First-principles data

Hg2AsI (space group R3m), neutral I vacancy, 28-atom cell, from the pure elements; PET-OMat-S (machine-learned potential); E$_{form}$: 1.6 eV
YTi$_{2}$Ga$_{4}$ intermetallic (space group I4/mmm), Si incorporated on the Ga sublattice, 25% Si; r²SCAN; DOS within ~0.4 eV of E$_{F}$: 0.630 states/eV per atom
BeK$_{4}$PAs (space group R3m), (11-20) surface, 11.3 Å film; HSE; calculated min. direct gap: 1.095 eV
MnSb (manganese antimonide) (space group P6$_{3}$/mmc); MACE-MPA-0 (machine-learned potential); average volume per atom: 20 Å³/atom [observed: volume = 21.42 Å³/atom (diffraction)]
Al2PAs (space group R3m), neutral Al vacancy (next to 1 As and 3 P), 28-atom cell; LDA; maximum site-projected spin moment: 0.070 Bohr magnetons
ZrTi$_{2}$ intermetallic (space group P6/mmm); PET-OMat-S (machine-learned potential); formation energy: 0.0 eV/atom
CuZrSiAs (space group P4/nmm), Sn incorporated on the As sublattice, 1 in 8; GGA-PBE (remark: doubtful: it includes the strain energy of another functional's geometry); substitution energy E$_{sub}$: 1.4 eV
GaN (gallium nitride), B incorporated on the Ga sublattice, 1 in 18; PET-OMAD-S (machine-learned potential); substitution energy E$_{sub}$: 0.2 eV
Sc$_{2}$In$_{2}$AlN$_{5}$ (scandium indium aluminum nitride) (space group Imm2); GGA-PBE; cell parameter a: 3.179 Å; lattice parameter b: 4.587 Å; cell length c: 15.92 Å; crystallographic density D$_{x}$: 5.962 g/cm³; nearest-neighbor distance averaged over all atoms: 2.201 Å; shortest interatomic distance d$_{min}$: 2.089 Å
Zr$_{2}$Ag intermetallic (space group I4/mmm), (001) surface, 17.9 Å film; GGA-PBE (remark: doubtful: it includes the strain energy of another functional's geometry); γ$_{surf}$: 2.2 J m⁻²
WMo2Si6 (space group C222), neutral W vacancy, 36-atom cell, from the pure elements; PET-OMAD-S (machine-learned potential); E$_{form}$: 2.7 eV
ordered Hf$_{0.75}$Ti$_{0.25}$O$_{2}$ (space group Immm); GGA-PBE (remark: doubtful: it includes the strain energy of another functional's geometry); energy of mixing ΔE$_{mix}$ (reference states: TiO$_{2}$ and HfO$_{2}$, both in space group P42/mnm): 16.24 meV per atom
CuCrS$_{2}$ (copper chromium sulfide) (space group R3m), neutral S-site vacancy (6-fold site), 28-atom cell; r²SCAN; average nearest-neighbor outward relaxation at the defect site: -0.250 Å; max. displacement of host atoms: 0.582 Å
ZrTaC2 (space group R-3m), (10-10) surface, 3.7 Å film; GGA-PBE; DOS within ~0.2 eV of E$_{F}$: 0.357 states/eV per atom
LaNaOSe (space group R3m), (11-20) surface, 12.0 Å film; r²SCAN (remark: doubtful: it includes the strain energy of another functional's geometry); γ$_{surf}$: 0.5 J m⁻²
Cs$_{2}$MnHgF$_{6}$ (cesium manganese mercury fluoride) (space group Fm-3m); GGA-PBE; magnetization M: 0.3 μB per atom